compound & symmetry & case & method & remark & result & observed \\
\hline
Ti$_{2}$BN & P2$_{1}$/m & - & DFT-r2SCAN & - & shear modulus 157 GPa; Young's modulus 383 GPa & - \\
LiNbO3-type nickel titanium trioxide & - & ion: O, by: vacancy, directions: 3 & a search for hops corrected in HSE06 (with a learned potential, which alone relaxed some or all structures) & - & migration barrier for O by vacancies in all three directions, by HSE06 1.02 eV & - \\
TiMn$_{6}$O$_{8}$ & Fm$\bar{3}$m & - & DFT-r2SCAN & - & energy of formation -2.15 eV/atom & - \\
SrMgBe4As4 & P-3m1 & - & DFT-r2SCAN & - & net moment 0.00 μB/atom & - \\
NaCaBiWO6 & Pna21 & (221) surface & DFT-r2SCAN & - & surface energy 0.50 J/m2 & - \\
scandium sesquitelluride & P6$_{3}$/mcm & - & r2SCAN+rVV10 & - & energy of formation -1.40 eV/atom & - \\
CsTaW6S14 & P-6 & - & derived from HSE06, and from the study of doping limits (r2SCAN+rVV10, against HSE06's band edges) & - & span between the two doping limits -0.06 eV & - \\
Pt2ThO4 & I41/a & - & DFT-r2SCAN & - & shear modulus 52 GPa; Young's modulus 144 GPa & - \\
Co$_{2}$FeMn & P4/mmm & - & DFT-r2SCAN & - & mean energy of a set of vacancies 2.31 eV & - \\
Pt$_{4}$MoW & Pmmm & - & DFT-r2SCAN & - & volume 15.1 Å³/atom & - \\
BiCaKF$_{6}$ & Cmcm & - & DFT-HSE06 & - & computed band gap 5.96 eV & - \\
K16Ti15OsS40 & P1 & - & r2SCANh & - & volume 24.1 Å³/atom & - \\
Ni$_{2}$Sb & P4/nmm & - & DFT-r2SCAN & the magnetic order is undecided & largest atomic moment 0.24 μB; magnetisation 0.00 T; size of the spin polarisation at Fermi level 0.00 %; lead of parallel spins over the best other order -1 meV per magnetic atom & - \\
sodium cuprate(III) & C2/m & - & r2SCAN+U+rVV10 & - & volume 11.1 Å³/atom & volume = 11.45 Å³/atom (diffraction) \\
Sn$_{2}$HgLi$_{2}$F$_{12}$ & P312 & - & r2SCAN+rVV10 & - & energy of formation -2.70 eV/atom & - \\
PtK$_{2}$Te$_{2}$ & Immm & - & r2SCAN+rVV10 & - & volume 31.8 Å³/atom & - \\
ZrPbO$_{4}$ & P2/c & temperature: 1600 & PET-MAD, by classical dynamics at 300 K & - & linear thermal expansion at 300 K in dynamics under a universal potential 5.6 10⁻⁶/K & - \\
Ga$_{7}$In$_{7}$CuAg$_{13}$O$_{28}$ & P3 & - & r2SCANh & - & energy of formation -1.29 eV/atom & - \\
ZrAgBaSbO$_{6}$ & P4/nmm & - & DFT-HSE06 & - & computed band gap 4.27 eV & - \\
CaSrI$_{4}$ & P2/c & - & r2SCAN+rVV10 & - & shear modulus 7 GPa; Young's modulus 19 GPa & - \\
Pt$_{2}$CsTe$_{3}$ & Pmmn & (101) slab & r2SCAN+rVV10 & - & work function 3.99 eV & - \\
PtFe$_{4}$Zn$_{11}$I$_{32}$ & P1 & - & r2SCAN+rVV10 & - & net moment 0.00 μB/atom & - \\
Au$_{3}$V$_{6}$C$_{4}$ & P$\bar{3}$1m & - & DFT-r2SCAN & - & volume 11.8 Å³/atom & - \\
Sn$_{2}$Zn$_{2}$MgLiNaS$_{8}$ & P$\bar{4}$ & - & DFT-r2SCAN & - & bulk modulus 42 GPa & - \\